Computed values

Compound  Symmetry  System  Method  Remark  Result  experiment
SnCaF4  P4/mmm, No. 123  -  HSE06 hybrid DFT  -  calculated direct gap Eg,dir 5.066 eV  -
MgScIrRh  F-43m  -  r2SCAN meta-GGA  without LO-TO splitting  maximum zone-center phonon frequency (no LO-TO splitting) 312 1/cm  -
Ca3Li2Zn2P4  P-3m1, No. 164  -  mBEEF  -  calculated E_gap 1.2 eV  -
Hf5AlN4  I4/m, No. 87  under 6 GPa  HSE06 hybrid DFT  -  calculated E_gap 0.0 eV  -
HfNiSi  P4/nmm, No. 129  -  DFT (PBEsol)  -  lowest zone-center optical phonon frequency (negative if imaginary) 109.9 1/cm  -
Zr3ZnPtNiAl3  P-6  -  r2SCAN meta-GGA  doubtful  ρ(300 K) 186 micro-ohm cm  -
Cs3RbNa2As2  P3m1, No. 156  -  DFT (PBEsol)  -  elastic stiffness coefficient c13 8.76 GPa; elastic stiffness coefficient c33 11.05 GPa; elastic stiffness coefficient c44 9.61 GPa; Poisson's ratio (Hill) 0.246; longitudinal sound velocity vl (polycrystalline) 2.425 km s⁻¹; transverse sound velocity vt of the polycrystalline aggregate 1.407 km s⁻¹  -
HfZr2Au  P4/mmm  -  HSE06 hybrid DFT  -  enthalpy of formation -0.3 eV per atom  -
MoGeC2  P3m1, No. 156  fixed MoSiC2 cell  r2SCAN meta-GGA  -  ⟨dNN⟩ 1.924 angstrom; average distance from the Ge site to its 4 nearest neighbors 1.919 angstrom  -
Au2AgPdIn2  P-4m2, No. 115  -  DFT (PBEsol)  -  lowest zone-center optical phonon frequency (negative if imaginary) 63.15 1/cm  -
Co3Pt3Ni2  Fmmm, No. 69  -  PBEsol+SOC  -  calculated E_gap 0.0 eV  -
WSn2  I4/mcm, No. 140  -  DFT (PBEsol)  doubtful  bare c-axis plasma frequency ωp,c 3.101 eV; ρλ figure of merit for c-axis transport 23.80 10⁻¹⁶ Ω m²  -
LaPdGa  C2/m  -  DFT (PBEsol)  -  K0 86 GPa  -
magnesium hexafluorostannate  R-3, No. 148  -  DFT (PBEsol)  -  lowest zone-center optical phonon frequency (negative if imaginary) 87.66 1/cm  -
lithium indium disulfide  P-4m2, No. 115  -  HSEsol  -  atomic volume 22 Å³/atom  LiInS2 (Pna21): volume = 22.43 Å³/atom (diffraction)
Ca4CoCuAg2N2  I4/mmm  on the lattice of Sr4CoCuAg2N2  r²SCAN+rVV10  -  magnetization M 0.1 μ_B/atom  -